SrSbSe2F (P4/nmm): theory against experiment

### Lattice constant a
| source | value | notes |
|---|---|---|
| experiment | 4.193 Å | powder diffraction |
| r2SCAN+D3(BJ) | 4.077 Å | calculated |
| PBE+D3(BJ) | 4.076 Å | calculated |

### Lattice constant c
| source | value | notes |
|---|---|---|
| experiment | 14.214 Å | powder diffraction |
| r2SCAN+D3(BJ) | 14.3 Å | calculated |
| PBE+D3(BJ) | 14.27 Å | calculated |